trigonal Mn5HgS2Te4 in P3m1 by HISS (remark: not the ground state) -> highest spin moment of any atom 4.723 Bohr magnetons
Mg3Sc4Ir in P4/mmm by HSE (remark: doubtful) -> highest spin moment of any atom 0.043 Bohr magnetons
tetragonal In2CuO4 in P4/ncc by HISS (remark: not the ground state) -> highest spin moment of any atom 0.718 Bohr magnetons
trigonal CaOsRuO6 in P312, using the SrOsRuO6 cell parameters by GGA-PBEsol (remark: doubtful) -> highest spin moment of any atom 0.869 Bohr magnetons
monoclinic ordered Sr0.5Ca0.5TiF5 in C2 by r²SCAN+rVV10 -> highest spin moment of any atom 0.753 Bohr magnetons, formation energy referenced to the C2/c phases of CaTiF5 and SrTiF5 1.783 meV/atom
rhombohedral Na2MnSnCl6 in R3, using the Na2MnSnBr6 cell parameters by rSCAN -> highest spin moment of any atom 4.543 Bohr magnetons
monoclinic ordered MgVI0.5Br3.5 in Cm by LDA (remark: not the ground state) -> highest spin moment of any atom 2.495 Bohr magnetons
rhombohedral FrCoF6 in R-3 by HSE -> highest spin moment of any atom 1.722 Bohr magnetons
tetragonal Ba2FeO2F2 in I4/mmm, using the Sr2FeO2F2 cell parameters by HSE -> highest spin moment of any atom 3.550 Bohr magnetons
hexagonal MoVTe4 in P-6m2, uniaxial strain ∥ [1-100]: -4.5%, transverse dimensions constant by rVV10 -> highest spin moment of any atom 0.973 Bohr magnetons, E_strain 18.24 meV/atom, uniaxial stress (+ tensile, − compressive) -4.950 GPa
monoclinic SrVP2O8 in C2/m by HSE -> highest spin moment of any atom 0.846 Bohr magnetons
In2MnSnS4 in I-42m by LDA -> highest spin moment of any atom 4.579 Bohr magnetons
monoclinic Ni2NbPO7 in Cm by r²SCAN (remark: not the ground state) -> highest spin moment of any atom 1.702 Bohr magnetons
Mn4STe3 in R3m, on the lattice of Zn4STe3 by HSE -> highest spin moment of any atom 4.595 Bohr magnetons
rhombohedral RbFeF6 in R-3m, using the RbRuF6 cell parameters by r²SCAN -> highest spin moment of any atom 2.413 Bohr magnetons
monoclinic MnGaP2O8 in C2 by r²SCAN -> highest spin moment of any atom 3.341 Bohr magnetons
orthorhombic Li3RhO4 in Cmmm, +1% isotropic strain within the (010) plane by r²SCAN+D3(BJ) -> highest spin moment of any atom 0.928 Bohr magnetons, E_strain 1.042 meV/atom, mean biaxial stress (tension positive) 1.901 GPa
cubic Ba2ErPO6 in Fm-3m, uniaxial [110] strain of +1.6% by BLYP+U -> highest spin moment of any atom 2.941 Bohr magnetons
rhombohedral LiRuF6 in R-3 by GGA-PBEsol -> highest spin moment of any atom 1.717 Bohr magnetons
trigonal CaMgVI6 in P312, -1% isotropic strain within the (0001) plane by r²SCANh -> highest spin moment of any atom 2.672 Bohr magnetons
orthorhombic MoInO4 in Cmmm by r²SCAN (remark: doubtful: differences from other cells or methods may come from unequal k-meshes, smearings or other settings) -> highest spin moment of any atom 0.625 Bohr magnetons
wolframite NiWO4, -1% isotropic strain within the (001) plane by PBEsol+U (remark: not the ground state) -> highest spin moment of any atom 1.768 Bohr magnetons [observed: NiWO4 (P2/c): ordered moment 2.25 μB (for Ni, by neutron diffraction, on a single crystal)]
trigonal BaIrPdO6 in P312, -2.4% equibiaxial strain in (0001), other strain components zero by r²SCAN -> highest spin moment of any atom 1.214 Bohr magnetons, E_strain 15.39 meV/atom, mean biaxial stress (tension positive) -7.184 GPa
tetragonal Fe3CoMn2 in P4/mmm, 10 GPa by PBEsol+SOC (remark: doubtful) -> highest spin moment of any atom 1.375 Bohr magnetons, magnitude of the largest atomic orbital magnetic moment 0.036 Bohr magnetons
trigonal BaSr2NiSi2O8 in P-3m1 by PBEsol+U -> highest spin moment of any atom 1.833 Bohr magnetons
orthorhombic GeCu2O4 in Fddd, -1% isotropic strain within the (110) plane by r²SCAN -> highest spin moment of any atom 0.689 Bohr magnetons, E_strain 1.127 meV/atom, mean biaxial stress (tension positive) -1.678 GPa [observed: unstrained GeCu2O4 (I41/amd): ordered moment 0.89 μB (for Cu, 2 K, neutron powder diffraction)]
cubic Ba2NiSeO6 in Fm-3m by r²SCAN (remark: not the ground state) -> highest spin moment of any atom 1.697 Bohr magnetons
orthorhombic CuSiO3 in Pmma, uniaxial [010] strain of +1.5% by rev-vdW-DF2+U (remark: not the ground state) -> highest spin moment of any atom 0.726 Bohr magnetons
DyMn2O6 in P-31m by r²SCAN -> highest spin moment of any atom 5.012 Bohr magnetons
Li3GdAs2 in P-3m1 by HSE -> highest spin moment of any atom 7.070 Bohr magnetons
rhombohedral RuAlCl6 in R-3m, uniaxial [0001] strain of +2% by sX-LDA (remark: not the ground state) -> highest spin moment of any atom 0.987 Bohr magnetons
BaMnSO in P21/m by PBEsol+SOC -> highest spin moment of any atom 3.944 Bohr magnetons, magnitude of the largest atomic orbital magnetic moment 0.003 Bohr magnetons